Calculated properties

As measured, W2Na2O7 (Cmce) has a volume of 14.36 Å³/atom (diffraction). At the HSE06 level, W₂Na₂O₇ (Cmc2₁) shows a mean atomic volume of 12.7 Å³ per atom.
According to r2SCAN, USr₆O₈ (Fm-3m) has a mean atomic volume of 18.0 Å³ per atom.
At the r2SCAN+rVV10 level, the (110) facet of A15 RhNb₃ shows a γ_surf of 3.13 J m⁻².
According to r2SCAN+rVV10, the (301) surface of Ta8W (I4/mmm) has a workfunction of 4.94 eV.
At the r2SCAN+rVV10 level, the (010) facet of Mo₇Nb₃ (C2/m) shows a workfunction of 4.59 eV.
At the r2SCAN level, Rh₂CaSi (P6₃/mmc) shows a net magnetization of 0.00 Bohr magnetons per atom.
At the r2SCAN level, As at infinite dilution in PtSi₂ (Pnnm) shows an enthalpy of solution of As of -0.04 eV, a ΔH_sol(As) at saturation of 0.26 eV and a ΔV_rel(As) of 2.5 Å3.
At the HSEsol level, Pb7BeSn8Te16 (Cm) shows a ρ of 7.16 g/cc and an energy above the lowest-energy combination of other phases of 38 meV atom⁻¹.
According to HSE06, CuLa₂RbSe₄ (Cmcm) has a theoretical smallest direct gap of 1.98 eV, a theoretical fundamental gap including spin–orbit effects of 1.85 eV, a ρ of 5.18 g/cc and an energy above the lowest-energy combination of other phases of -13 meV atom⁻¹.
According to r2SCAN+rVV10, Sn₃TiCa₄Si₄O₂₀ (P-1) has a heat of formation of -2.95 eV atom⁻¹.
At the r2SCAN level, InMnO₃ (P6₃/mmc) shows a heat of formation of -1.97 eV atom⁻¹.
At the r2SCAN level, Rh₄Ru₅ (I4/mmm) shows a rigidity modulus of 196 GPa and an elastic modulus (E) of 486 GPa.
According to r2SCAN+rVV10, the (100) facet of MgBa₂Li₆ (C2/m) has a γ_surf of 0.46 J m⁻².
According to r2SCAN+rVV10, 2H-NbSe₂ has an interlayer sliding barrier of 1.88 meV/Å^2 and an interlayer sliding barrier (at the harder gap if there are two) of 1.88 meV/Å^2.
According to r2SCAN, the (113) facet of GaPd₂LaSi (P4/nmm) has a γ_surf of 1.25 J m⁻².
According to PBEsol, the (102) facet of Ga₅CoZr (P4/mmm) (nonmagnetic calculation) has a γ_surf of 1.31 J m⁻².